Computed values

r2SCAN gives O6 Ra2 Sb1 Y1 (Fm-3m) an E_form of -2.88 eV/atom. r2SCAN+rVV10 predicts that B1 Br1 F6 Sn2 (P1) has an E_form of -2.46 eV/atom. r2SCAN+rVV10 gives Ta2NiTe5 (Cmcm) a crystallographic density Dx of 8.18 g/cm^3, a decomposition energy (negative if stable) of -2 meV atom⁻¹, a cohesive energy of the solid of 4.67 eV/atom and a DOS at the Fermi level of 0.22 per eV per atom. r2SCAN predicts that NaCd4As3 (R-3m) has an E_form of -0.31 eV/atom. r2SCAN gives Ra1 Rh2 Si2 (I4/mmm) a cell volume per atom of 21.7 Å³/atom. r2SCAN predicts that anatase-type TaON has a highest piezoelectric coupling k² for thickness-longitudinal vibration of 5.8 %, a largest d33 over all crystal orientations of 14.0 pC/N, an e33,max of 2.18 C m⁻², a maximum effective transverse piezoelectric coefficient e31,f of 1.71 C m⁻², a maximum longitudinal piezoelectric voltage coefficient of 44.3 mV m/N and a highest thin-film figure of merit for energy harvesting (e31,f²/ε) of 9.6 GPa. r2SCAN+rVV10 gives As2 Ba1 Pb2 (R-3m) a magnetization M of 0.00 μ_B/atom. r2SCAN+rVV10 gives rhombohedral GeSe (R3m) a magnetization M of 0.00 μ_B/atom. r2SCAN predicts that D023 MgAg3 has an energy width ΔE of the transparent range above the lowest plasmon resonance of 0.00 eV, a hyperbolic window width ΔE of 0.00 eV, a L* colour parameter of 94 and a minimum plasma frequency over polarization directions of 6.29 eV. r2SCAN gives B1 F3 La3 N3 (P63/m) an E_form of -2.79 eV/atom. HSE06 predicts that Al1 B1 O4 Sn1 (Pnma) has a calculated minimum vertical gap between the valence and conduction bands of 3.44 eV. Experimentally, Al1 B1 O4 Sn1 (Pnma) has a band gap of 3.73 eV (powder, UV/Vis diffuse reflectance). r2SCAN, of the electrons alone, at long wavelengths gives LiBaBr3 (Ama2) a linear birefringence of 0.027 and a refr. index of 1.833. DD-r2SCANH with spin-orbit coupling predicts that ilmenite-type ZnGeO3 (R-3) has a calculated band gap of 5.64 eV. r2SCAN gives Be1 Cr1 O4 (P3121) an E_form of -2.12 eV/atom. r2SCAN predicts that anti-CdCl2-type Y2C has a crystallographic density Dx of 4.53 g/cm^3, a decomposition energy (negative if stable) of -65 meV atom⁻¹ and a DOS at the Fermi level of 0.42 per eV per atom. r2SCAN+rVV10 predicts that Cu1 Si1 Ti1 (Pnma) has a total solar absorptance of a smooth, flat surface of 47 %, a plasmonic figure of merit −ε′/ε″ at 633 nm of 0.00, a reflectance at 633 nm of 50 %, a daylight transmittance at a film thickness of 10 nm of 26 %, a reflectivity difference ΔR between polarisations at λ = 633 nm of 9 points and a ⟨ε2^inter⟩ (λ = 800–2500 nm) of 29.0. r2SCAN+rVV10 predicts that Al2O3 (P-3m1) has a crystallographic density Dx of 3.59 g/cm^3, a decomposition energy (negative if stable) of 236 meV atom⁻¹ and a cohesive energy of the solid of 6.34 eV/atom. Experimentally, Al2O3 (corundum, R-3c) has a cohesive energy of 731 kcal/mol, or 6.34 eV per atom. Experimentally, Al2O3 (phase not stated) has a density of 3.97 g/cm³ (298 K, fibers). r2SCAN gives Cs11Lu5W12O49 (R3m) a cell volume per atom of 20.2 Å³/atom. r2SCAN+rVV10 predicts that gamma-AlO(OH) (Cmc21) has a cell volume per atom of 7.9 Å³/atom. Experiment gives AlO(OH) (Cmc21) a volume of 8.16 Å³/atom (diffraction). r2SCAN+rVV10 predicts that Br1 H4 I3 Sr4 (P3m1) has a cell volume per atom of 29.3 Å³/atom. r2SCAN+rVV10 predicts that As4 Cd1 Mg1 Si2 (I-4) (remark: without LO-TO splitting) has a maximum zone-center phonon frequency (no LO-TO splitting) of 394 cm-1. r2SCAN with spin-orbit coupling gives defect chalcopyrite HgAl2Se4 (I-4) a valley splitting at the valence band maximum (r2SCAN) of 0.000 meV. HSE06 predicts that As2 Ba1 In1 K1 (Cmc21) has a calculated band gap of 0.59 eV. HSE06 gives Ac1 N3 Zn3 (P63/m) a calculated band gap of 1.49 eV. r2SCAN predicts that K2MoO3(TeO3) (R3m) has a crystallographic density Dx of 4.25 g/cm^3, a decomposition energy (negative if stable) of 64 meV atom⁻¹ and a cohesive energy of the solid of 4.52 eV/atom. r2SCAN gives Mg1 Pt1 (P4/mmm) a ρ(300 K) of 2.5 uOhm cm. HSE06 predicts that Ca1 F3 Tl1 (R-3) has a static k value of 8.4. PBEsol with the coupling to phonons gives Ir2 Mg1 Sc1 (Fm-3m) a γ of 4.79 mJ/(mol K²). r2SCAN gives Ba7 Ga2 O24 P6 (R3) a calculated band gap of 5.43 eV. r2SCAN predicts that Ir1 Lu2 Rh1 (P4/mmm) has an E_form of -1.03 eV/atom. a calculation of effective masses (r2SCAN on HSE06's structure, without spin-orbit coupling) predicts that LiAlSeS (Cc) has an absolute VBM offset between spin channels of 0.00 eV. HSE06 with spin-orbit coupling predicts that Ge1 Li2 Te3 (Imm2) has a HSE06-calculated overall uniaxial share of spin polarisation at the valence band edge of 65 % and a HSE06 VBM valley splitting of 0.000 meV.